LDA run on Li2CdZnAs2 [R3m] finished: volume per atom = 18.1 Å^3/atom
HSE03 run on MgTiGa2 [P4/mmm] finished: lowest optical-branch frequency at the BZ center (negative for an imaginary mode) = 150.0 1/cm
r²SCAN run on ordered Rb0.5Li0.5Cl [P4/nmm], under uniaxial strain of +2.4% in the [001] direction finished: strain energy per atom = 1.752 meV per atom, axial stress under uniaxial loading (tensile positive) = 0.862 GPa
PBEsol run on LaAg2Al2 [I4/mmm], lattice parameters set to LaAg2Sn2 values finished: electronic DOS in a window of about ±0.2 eV centered on the Fermi energy = 0.844 states/eV per atom, isotropically averaged Drude plasma energy = 4.736 eV, free-carrier plasma energy in the ab plane = 4.683 eV, Drude plasma energy ħω_p along the c axis = 4.842 eV, mean ρ_0 × λ over crystal directions = 11.81 10⁻¹⁶ Ω m², ρ_0λ within the basal plane = 11.76 10⁻¹⁶ Ω m²
r²SCAN run on AuMnSb [P4/nmm] (remark: not the ground state; doubtful) finished: ΔE_f = 0.04 eV per atom
PBEsol run on CaPt2GaSi [I4mm] finished: ΔE_f = -0.89 eV per atom
rSCAN run on B2Al3P2As3 [R3m] finished: calculated min. direct gap = 0.764 eV
r²SCAN+D3(BJ)-ATM run on corundum-type Ti2O3 [R-3c] finished: electronic DOS in a window of about ±0.2 eV centered on the Fermi energy = 0.443 states/eV per atom
r²SCAN run on PtSb2 [Fm-3m] (remark: without LO-TO splitting) finished: highest-frequency Γ mode without LO–TO splitting = 127 1/cm [observed: PtSb2 (Pa-3): highest zone-centre phonon 202 cm⁻¹ (single crystal, 295 K, far-infrared reflectivity)]
r²SCAN run on CuNb2O6 [P-1] (remark: not the ground state; doubtful) finished: CBM effective mass = 2.29 m0
PBEsol run on Ba5CaSi2O2 [Imm2] finished: ΔE_f = -1.31 eV per atom
r²SCAN+D3(BJ) run on Mg2GeO4 [P-3m1] finished: ΔE_f = -2.54 eV per atom
r²SCAN run on AgAlSe2 [P3m1], under uniaxial strain of +1% in the [1-100] direction finished: calculated band gap E_g = 1.47 eV [observed: unstrained AgAlSe2 (I-42d): band gap 2.5 eV]
HSE06 run on Al2Ga2P2BiSb [Pmm2] (remark: without LO-TO splitting) finished: highest-frequency Γ mode without LO–TO splitting = 394 1/cm
LDA run on BaSrAl2Ga2O8 [P-3] (remark: doubtful) finished: m_h* (harmonic average over directions) = 2.018 m0
LDA run on Zn4SSe2Te [Amm2] finished: CBM effective mass = 0.10 m0